Computed values

## InGaBP3 (space group P3m1), (11-20) surface, 7.5 Å film
PBE+D3 results
theoretical bandgap: 0.91 eV

## CsRbScTlCl6 (space group F-43m)
PBE results
theoretical bandgap: 3.28 eV

## LiSi2N3 (space group Cmc21, orthorhombic)
PBEsol results
theoretical bandgap: 5.02 eV
experimental value: band gap = 6.4 eV (powder)

## GeSiN2O (space group P21, monoclinic)
GLLB-SC results
theoretical bandgap: 5.86 eV

## LaAu (space group Cmcm, orthorhombic)
r2SCAN results
theoretical bandgap: 0.00 eV

## 4H-SiC (space group P63mc, hexagonal)
HSE06@PBE results
theoretical bandgap: 3.16 eV
experimental value: band gap = 3.25 eV (4H, 300 K)

## Na2Li2ScNbN4 (space group Pm)
r2SCAN results
theoretical bandgap: 1.28 eV

## (0001)-oriented ordered Hf0.25Ti0.75 surface (space group P63/mmc, hexagonal), 9.3 Å film
PBEsol results
theoretical bandgap: 0.00 eV

## SiGe3N4O2 (space group P1)
PBEsol results
theoretical bandgap: 3.27 eV

## (1 1 0)-oriented ordered Hf1.5Ti0.5CN surface (space group P4mm, tetragonal), 4.5 Å film
vdW-DF-C09 results
theoretical bandgap: 0.00 eV

## (1 0 1)-oriented Ta2Co surface (space group I4/mcm, tetragonal), 9.7 Å film
r2SCAN results
theoretical bandgap: 0.00 eV
experimental value: bulk Ta2Co (C16, I4/mcm): band gap = 0 eV (a metal, no gap)

## ordered W0.5Mo0.5O3 (space group Pm, monoclinic), freestanding sheet, 1 layer
LDA results
theoretical bandgap: 1.02 eV

## Bi2Sb2As3Br3 (space group Cm, monoclinic), freestanding sheet, 2 layers
PBE+D3(BJ) results
theoretical bandgap: 0.00 eV

## ReWS4 (space group Pm, monoclinic), freestanding sheet, 2 layers
PBE+D3(BJ) results
theoretical bandgap: 0.00 eV

## LaY2LuO6 (space group P3m1)
HSE06@PBE results
theoretical bandgap: 5.99 eV

## Mg3S2Te (space group P31m, trigonal)
PBEsol results
theoretical bandgap: 2.19 eV

## Pt3Te4S2 (space group R3, rhombohedral)
PBEsol results
theoretical bandgap: 0.00 eV

## wurtzite CdS
PBE0@PBE results
theoretical bandgap: 2.87 eV
experimental value: band gap = 2.41 eV (wurtzite, direct)

## rhombohedral LaGaO3
r2SCAN results
theoretical bandgap: 4.48 eV
experimental value: LaGaO3 (Pnma): band gap = 4.4 eV

## BiSbTe3 (space group C2/m, monoclinic), freestanding sheet, 1 layer
PBE+D3 results
theoretical bandgap: 0.93 eV

## wurtzite GaAs
PBE results
theoretical bandgap: 0.39 eV
experimental value: GaAs (phase not stated): band gap = 1.43 eV (low-temperature grown)

## stishovite (SiO2) (space group P42/mnm, tetragonal), (1 1 0) facet, 11.9 Å film
PBE results
theoretical bandgap: 3.97 eV
experimental value: bulk SiO2 (P42/mnm): optical gap = 8.75 eV (single crystal, 290 K, optical absorption threshold)

## ordered Ge1.5Sn0.5SiN4 (space group Pm, monoclinic)
PBEsol+D3 results
theoretical bandgap: 2.04 eV

## Si2GeC (space group P-4m2, tetragonal)
LDA (VWN) results
theoretical bandgap: 0.00 eV